Formula  Space group  Theory  Result  expt.
InCu2LuTe4  I-4  HSE  calculated smallest direct band-gap energy Eg,dir 1.64 eV  -
orthorhombic InS  Pnnm  HSE06+D3  calculated smallest direct band-gap energy Eg,dir 2.37 eV; calculated Eg^SOC 1.76 eV; theoretical density 5.38 g/cm^3; formation energy with respect to competing phases -37 meV per atom  smallest direct gap = 2.58 eV (orthorhombic, single crystal, 10 K, optical absorption), band gap = 2.07 eV (β, orthorhombic, indirect), density = 5.18 g/cm³